InOBr (space group Pmmn) by HSE06+D3 -> mean atomic volume 20.7 Å³ per atom
NiMnO3 (space group Pnma) by r2SCAN+U -> mean atomic volume 9.1 Å³ per atom
WO3 (space group No. 13) by r2SCAN meta-GGA -> mean atomic volume 13.5 Å³ per atom; vs experimental value: WO3 (P21/c): volume = 13.24 Å³/atom (diffraction)
Mo3SeS5 (space group Pna21) by HSE06+D3 -> mean atomic volume 17.0 Å³ per atom
Hg3S2O7 (space group P1) by r2SCAN+D4 -> mean atomic volume 18.1 Å³ per atom
CaAgVO4 (space group Pnma) by r2SCAN meta-GGA -> mean atomic volume 13.8 Å³ per atom; vs experimental value: volume = 13.83 Å³/atom (diffraction)
L12 FePd3 by r2SCAN meta-GGA -> mean atomic volume 14.4 Å³ per atom
K3Na3Sc2In4O12 (space group P-3m1) by r2SCAN meta-GGA -> mean atomic volume 13.2 Å³ per atom
LiBeP (space group No. 186) by r2SCAN+rVV10 -> mean atomic volume 12.4 Å³ per atom; vs experimental value: LiBeP (P4/nmm): volume = 13.15 Å³/atom (diffraction)
MgZnS2 (space group No. 115) by r2SCAN+rVV10 -> mean atomic volume 20.9 Å³ per atom
MgSiAs2 (space group Pna21) by r2SCANh -> mean atomic volume 23.4 Å³ per atom
CdZnInOF5 (space group Pc) by r2SCAN+rVV10 -> mean atomic volume 13.2 Å³ per atom
HfZrO2S2 (space group P4mm) by HSE06 hybrid DFT -> mean atomic volume 13.5 Å³ per atom
LiLa2O2(AsO4) (space group P-1) by r2SCAN meta-GGA -> mean atomic volume 14.0 Å³ per atom
Li5Pt2Ge4 (space group No. 164) by r2SCAN meta-GGA -> mean atomic volume 15.3 Å³ per atom
CuBe2GaSe4 (space group I-42m) by r2SCAN meta-GGA -> mean atomic volume 19.4 Å³ per atom